DFT results

La2CoSnO6 (P4/mmm), at 3 GPa by vdW-DF-C09 (remark: doubtful) => magnetic moment 0.05 μB/atom
MoS4Se4W3 (P3m1), uniaxially strained by +1.2% along [1-100] by PBE+D3(BJ) => unit-cell parameter a 3.241 Å, c-axis lattice parameter 24.88 Å, density 8.069 g/cm³, nearest-neighbor distance averaged over all atoms 2.460 Å, minimum first-shell distance around W 2.413 Å, maximum first-shell bond length around tungsten 2.540 Å
MnO2Zn (P3m1), uniaxial strain ∥ [1-100]: +1.6%, transverse dimensions constant by rigid-ion Morse (force field) (remark: not the ground state) => strain energy per atom 1.559 meV per atom, tension-positive uniaxial stress 2.440 GPa
BiSb3Te6 (Cm), biaxially strained by +2% in the (001) plane by PBE+D3(BJ) (remark: doubtful: the k-mesh, or the interpolation on it, may be too coarse) => DOS near E_F (about ±0.2 eV) 0.086 states/eV per atom
WMoSiN (Pmm2), +1% uniaxial strain along [010] by GGA-PBE => DOS near E_F (about ±0.2 eV) 0.406 states/eV per atom, avg. Fermi velocity v_F 3.766 10⁵ m/s, strain energy per atom 1.001 meV per atom, tension-positive uniaxial stress 2.786 GPa
YIn2N3 (Immm) by PET-OMAD-S (machine-learned potential) => V/N 13.2 Å^3/atom
FeMnNiPd (Pmmm) by GGA-PBEsol => V/N 12.4 Å^3/atom
SeTeW (P-6m2), biaxially strained by -1.5% in the (0001) plane by r2SCAN+D3(BJ) => V/N 22.3 Å^3/atom
NbS8Sn3, nanosheet, under an in-plane biaxial strain of -1% by CHGNet 0.3.0 (machine-learned potential) => strain energy per atom 1.100 meV per atom, mean in-plane stress (σ_xx + σ_yy)/2 (negative in compression) -0.464 N/m
Ga3LiNa2S3Se3 (P31m), P31m site ordering, fraction of unlike pairs = 33% by PBE+D3 (remark: doubtful: it includes the strain energy of another functional's geometry) => E_f -0.88 eV per atom
PbTi2SnO6 (P4/mmm) by DFT-LDA => calculated energy band gap 1.30 eV
AlGa2N3 (Cmc21), +2.4% uniaxial strain along [010] by WC => calculated min. direct gap 2.495 eV; vs experimental value: AlGa2N3 (alloy, P63mc): band gap = 4.09 eV (film, photoluminescence peak)